Simulation summary

Within HSE06, the AuAsO3(100) surface (space group C2/m, No. 12) (4.8 Å film) is found to have a calculated band gap Eg of 2.40 eV.
Y2Pt3Cu (space group P63/mmc) was studied in r2SCAN+SOC, where its calculated band gap Eg equals 0.00 eV.
The (001) surface of NbW6Mo5 (space group Immm) (6.7 Å film) was studied in r2SCAN, where its calculated band gap Eg equals 0.00 eV.
Within PBEsol+D3, the (010) surface of MgCdSSe (space group Pmc21) (21.5 Å film) is found to have a calculated band gap Eg of 1.80 eV.
the PtRb2H6(110) surface (space group Fm-3m, No. 225) (11.9 Å film) was studied in HSE06, where its calculated band gap Eg equals 5.02 eV.
Within HSE06, La2O3 (space group Pnma) is found to have a calculated band gap Eg of 3.88 eV. As measured, La2O3 (P-3m1) has a band gap of 5.4 eV (single crystal, optical absorption edge).
A thin (010)-oriented layer of Bi4In2Ba3 (about 7 Å thick (on the ordered crystal's own axes), with Ga for the outermost In) was studied in r2SCAN, where its calculated band gap Eg equals 0.30 eV.
the ZrSi2-type HfGe2(100) surface (5.7 Å film) was studied in PBEsol, where its calculated band gap Eg equals 0.00 eV. Experimentally, bulk HfGe2 (Cmcm) has a band gap of 0 eV (a metal, no gap).
Within PBEsol, the (110) surface of NbRu5Si4 (space group P4/mmm) (4.1 Å film) is found to have a calculated band gap Eg of 0.00 eV.
The (100) surface of Hf2Ta3VC6 (space group C2/m) (14.1 Å film) was studied in HSE12s, where its calculated band gap Eg equals 0.00 eV.
The (10-10) surface of La3PdGa3Ge2 (space group P-62m) (6.3 Å film) was studied in PBEsol, where its calculated band gap Eg equals 0.00 eV.
The (100) surface of Ti2Pt2Pd (space group P4/mbm) (14.6 Å film) was studied in r2SCAN, where its calculated band gap Eg equals 0.00 eV.
the GaRhY(010) surface (space group Pnma, No. 62) (6.4 Å film) was studied in r2SCAN+SOC, where its calculated band gap Eg equals 0.00 eV.
Within AM05, NbTe4 (space group P4/mcc, No. 124) is found to have a calculated band gap Eg of 0.00 eV. Experiment gives NbTe4 (P4/mcc) a band gap of 0 eV (metallic, no gap).
Within HSE06, the PdTa(100) surface (space group P4/nmm, No. 129) (6.6 Å film) is found to have a calculated band gap Eg of 0.00 eV.
Within r2SCAN, the SmNaTe2(11-20) surface (space group R-3m, No. 166) (4.5 Å film) is found to have a calculated band gap Eg of 0.32 eV.